rock salt ZnO [Fm-3m], pressure: 3 GPa
functional: LDA
mean electron mass: 0.19 electron masses
experimental value: ZnO (wurtzite, P63mc) at ambient pressure: electron mass = 0.28 m_e (isotropic)

NbTiHfN3 [I4mm]
functional: GGA-PBEsol
energy of formation: -1.7 eV per atom

B1 CaS, uniaxially strained by -1% along [001]
functional: GGA-PBEsol
remark: doubtful
mean electron mass: 0.40 electron masses

cubic CdTe, uniaxially strained by +3% along [001]
functional: r²SCAN
mean electron mass: 0.09 electron masses
experimental value: unstrained CdTe (zincblende, F-43m): electron mass = 0.096 m_e (298 K)

MgTiB4 [Pmmm]
functional: LDA
volume: 9 Å³ per atom

Ti [P6/mmm], (0001) biaxial strain, ε = -1.5%
functional: GGA-PBEsol
lowest optical phonon at the zone centre (negative if imaginary): 128.5 cm⁻¹
resistivity from phonons at 300 K (in the basal plane): 40.67 μΩ cm
resistivity from phonons at 300 K (along c): 42.39 μΩ cm
electron-phonon coupling constant λ: 0.473
electrons' mean free path at 300 K: 3.281 nm
experimental value: unstrained Ti (P63/mmc): resistivity = 45.35 μΩ cm (single crystal, in the basal plane, 273 K); unstrained Ti (hcp, P63/mmc): electron–phonon coupling constant = 0.38; unstrained Ti (hexagonal, P63/mmc): resistivity = 48 μΩ cm (single crystal, along c, 298 K)

PbSn3Se4 [Pm-3m]
functional: PET-OMAD-S (machine-learned potential)
transverse speed of sound in a polycrystal: 1.793 km/s
elastic Debye temperature: 199.2 K

In2AlAs3 [I-4m2]
functional: GGA-PBEsol
remark: doubtful: the gap is so narrow that the bands may be inverted
hole mass (harmonic mean over directions): 0.055 m_e

BAlN2 [R3m]
functional: GGA-PBE
computed smallest direct gap: 3.943 eV

antifluorite Na2O
functional: WC
remark: doubtful
hole mass (harmonic mean over directions): 4.927 m_e

KI [Fm-3m], at 2 GPa
functional: GGA-PBEsol
bulk modulus: 22 GPa
experimental value: KI (Fm-3m) at ambient pressure: bulk modulus = 11.76 GPa (298 K, compressibility)

ZrNbC [R3m], on the lattice of TiNbC
functional: r²SCAN
resistivity times mean free path, ρλ (in the basal plane): 10.31 10⁻¹⁶ Ω m²
resistivity times mean free path, ρλ (along c): 8.932 10⁻¹⁶ Ω m²